Computed values

According to PBE, In4AsN3 (P-43m) (uniaxial [111] strain of +1.5%) has a volume of 19.0 Å³ per atom.

According to LAK, RuNi3Si8 (Cmmm) ((001)-plane biaxial strain: +1%) has a calculated band gap of 0.00 eV.

At the r2SCAN+rVV10 level, rhombohedral Ba2BiTaO6 ((0001) plane strained biaxially by +2%, remaining dimensions unchanged) shows a calculated smallest direct gap of 2.901 eV. When Ba2BiTaO6 (R-3) is measured, the band gap is 3.2 eV (film, 40 nm, optical absorption).

At the PBEsol level, HfNb2N3 (I4/mmm) (+1% uniaxial strain along [001]) shows a lattice constant a of 3.117 Å, a lattice constant c of 13.47 Å, a density of 10.31 g/cm³, a mean distance to the nearest neighbour of 2.184 Å, a shortest distance from N to its first shell of neighbours of 2.178 Å and a longest distance from N to its first shell of neighbours of 2.378 Å.

At the r2SCAN+rVV10 level, Sr2TiNbO6 (P4/mmm) ((001)-plane biaxial strain: -2%) (remark: doubtful: the k-mesh, or the interpolation on it, may be too coarse) shows a density of states within about 0.2 eV of the Fermi level of 0.195 states/eV per atom.

At the PBE level, Pb2Nb2O7 pyrochlore ((001) plane strained biaxially by -2.4%, remaining dimensions unchanged) shows a calculated smallest direct gap of 1.020 eV.

According to LDA (VWN), In2SeS (P-6m2) has a calculated band gap of 0.31 eV.

According to PBE, double perovskite Cs2AgInF6 (uniaxial [001] strain of -3%) has a calculated smallest direct gap of 1.975 eV.

At the PBE+U level, HT-LiCoO2 shows a lowest optical phonon at the zone centre (negative if imaginary) of 244.8 cm⁻¹.

According to SevenNet-0+D3(BJ) (machine-learned potential), Hf2ZrSe6 (P-3m1) ((0001)-plane biaxial strain: -0.8%) (remark: without LO-TO splitting) has a top optical phonon of 253 cm⁻¹.

At the PBEsol level, In4GaAlSb6 (Cm) (+3% strain along the [100] axis, no transverse cell relaxation) shows an energy relative to the unstrained cell of 6.104 meV/atom and a uniaxial stress, positive in tension of 1.992 GPa.

According to PET-OMAD-S (machine-learned potential), In2GaAlS6 (P-6m2) has a volume of 20.7 Å³ per atom.

At the r2SCAN+rVV10 level, PbCd2S3 (Cc) shows a calculated smallest direct gap of 2.315 eV.

At the PBE+D3(BJ) level, VCl2 (C2/m) ((001)-plane biaxial strain: +2.25%) shows a longest distance from V to its first shell of neighbours of 2.476 Å and a strain normal to the (001) plane of -1.817 %.

At the PBE level, Ni2LiAg3H4 (C2) (on the lattice of Pt2LiAg3H4) shows a density of states within about 0.2 eV of the Fermi level of 0.221 states/eV per atom.

According to optB88-vdW, ReSSe (P-3m1) has a volume of 19.4 Å³ per atom.

According to PBEsol, L12 NbRh3 (in the unit cell of HfRh3) has a calculated band gap of 0.00 eV.

According to LDA, Ta3NbO8 (P2/m) has an energy of formation of -3.04 eV per atom.

At the PET-OMAD-S+D3(BJ) (machine-learned potential) level, InGa3N4 (Cm) (-1.5% biaxial strain in the (100) plane) shows an energy relative to the unstrained cell of 6.096 meV/atom and a mean in-plane stress, positive in tension of -5.465 GPa.

According to PBEsol, YTaO4 (I-4m2) has an energy of formation of -3.29 eV per atom. Measurements on YTaO4 (M' monoclinic, P2/c) find a formation enthalpy of -2067 kJ/mol (powder, 298 K, oxide melt solution calorimetry with literature oxide enthalpies).

According to WC, a sheet of W2Se3S (uniaxial strain of +2% parallel to the shortest primitive vector) has an electron affinity of 3.90 eV.

At the PBE+D3(BJ) level, ZnSeO4 (Cmcm) shows a calculated band gap of 1.90 eV.

At the r2SCAN level, NbTaSi2 (Immm) shows a density of states within about 0.2 eV of the Fermi level of 0.436 states/eV per atom and a mean Fermi velocity of 8.058 10⁵ m/s.

At the HSE06@PBE level, wurtzite ZnS (uniaxial [11-20] strain of -3.6%) shows a calculated band gap of 3.32 eV. Experimentally, unstrained ZnS (2H, P63mc) has a band gap of 3.91 eV (2 K, gap at Gamma).

At the PBEsol level, InAl2GaN3Sb (P1) shows a density of states within about 0.4 eV of the Fermi level of 0.145 states/eV per atom.

At the PET-OMAD-S (machine-learned potential) level, VNbCB (R3m) shows an elastic constant C44 of 178.0 GPa, a Poisson's ratio (Hill average) of 0.251, a longitudinal speed of sound in a polycrystal of 8.322 km/s, a transverse speed of sound in a polycrystal of 4.798 km/s and an elastic Debye temperature of 728.0 K.

According to r2SCAN, ScMn2O5 (Cmcm) has a net moment of 0.88 μB per atom.

According to rev-vdW-DF2, 1T-TiTe2 (P-3m1) (-2.4% biaxial strain in the (0001) plane) has a volume of 25.7 Å³ per atom. In experiments on unstrained TiTe2 (P-3m1), the volume is 26.76 Å³/atom (diffraction).

According to MS2, B31 NiSi (at p = 4 GPa) has a density of states within about 0.2 eV of the Fermi level of 0.257 states/eV per atom.

According to PBE, GeHfO3 (Amm2) (at p = 6 GPa) has a longest distance from O to its first shell of neighbours of 2.047 Å and a change in volume of -4.355 %.

According to PBEsol, CsTaS3 (P63mc) (+2% biaxial strain in the (0001) plane) has an energy relative to the unstrained cell of 2.496 meV/atom and a mean in-plane stress, positive in tension of 0.699 GPa.

At the PBEsol level, L12 ScIn3 ((111)-plane biaxial strain: -1%) shows a volume of 21.8 Å³ per atom. When unstrained ScIn3 (Pm-3m) is measured, the volume is 22.18 Å³/atom (diffraction).